We ran revPBE+D3 on LiBaF₃ (Pm-3m) and found that its computed least direct gap is 6.78 eV. Experimentally, it has a band gap of 9.8 eV.
We ran HSE06, corrected for spin-orbit coupling on BiO(IO3) (Pca21) and found that its computed least direct gap is 3.73 eV.
We ran revPBE on In₆S₇ (P2₁/m) and found that its computed least direct gap is 0.56 eV. As measured, In6S7 (P21/m) has a band gap of 0.64 eV (single crystal, electrical conductivity and Hall coefficient against temperature).
When IrS2 (Pnma) (on the r2SCAN structure) is calculated with HSE06 with spin-orbit coupling, the computed least direct gap is 1.18 eV. When it is measured, the optical gap is 0.9 eV (300 K, direct).